{"formula": "Mg₂Pb₃S₄Se", "sg": "Imm2, #44", "xc": "PBEsol", "energy of formation [eV per atom]": -0.8}
{"formula": "Ga2PAs", "sg": "Cm", "xc": "PBE", "energy of formation [eV per atom]": -0.4}
{"formula": "Bi2Sb2S3Te3", "sg": "R3m", "xc": "LDA", "energy of formation [eV per atom]": -0.3}
{"formula": "Li₂PbNP", "sg": "P4/mmm, #123", "xc": "PBE+D3(BJ)", "energy of formation [eV per atom]": -0.1}
{"formula": "strontium iron gallium oxide Sr₂FeGaO₅", "sg": "Fmmm, #69", "xc": "PBE+U", "energy of formation [eV per atom]": -2.6}
{"formula": "inverse perovskite Sr₃SnO", "xc": "MACE-MPA-0 (machine-learned potential)", "energy of formation [eV per atom]": -1.6}
{"formula": "intermetallic NiTa₂", "sg": "Fm3̄m, #225", "xc": "PET-OMat-S (machine-learned potential)", "energy of formation [eV per atom]": 0.3}
{"formula": "strontium niobium tin oxide Sr₂NbSnO₆", "sg": "P4/mmm, #123", "xc": "LDA", "remark": "doubtful: it includes the strain energy of another functional's geometry", "energy of formation [eV per atom]": -2.9}
{"formula": "AlBN₂", "sg": "P6̄m2, #187", "xc": "rVV10", "energy of formation [eV per atom]": -0.5}
{"formula": "intermetallic CaGa₂", "sg": "P6/mmm, #191", "case": "initial structure: P3̄m1", "xc": "PET-MAD-S 1.6 (machine-learned potential)", "remark": "doubtful: it relaxed to a cell whose proportions differ from the given one's by over 8%", "energy of formation [eV per atom]": -0.6, "measured": "CaGa2 (P63/mmc): formation enthalpy = -116 kJ/mol, or -0.402 eV per atom (give or take 0.05, at 298 K, by liquid-gallium solution calorimetry)"}
{"formula": "intermetallic Fe₂CoPd", "sg": "Cmmm, #65", "xc": "PBE", "energy of formation [eV per atom]": 0.0}
{"formula": "niobium germanide NbGe₂", "sg": "Pnma, #62", "xc": "PW91", "remark": "doubtful: it includes the strain energy of another functional's geometry", "energy of formation [eV per atom]": -0.2, "measured": "NbGe2 (hexagonal, P6222): formation enthalpy = -87.1 kJ/mol (298 K, derived from disproportionation temperature and thermodynamic data)"}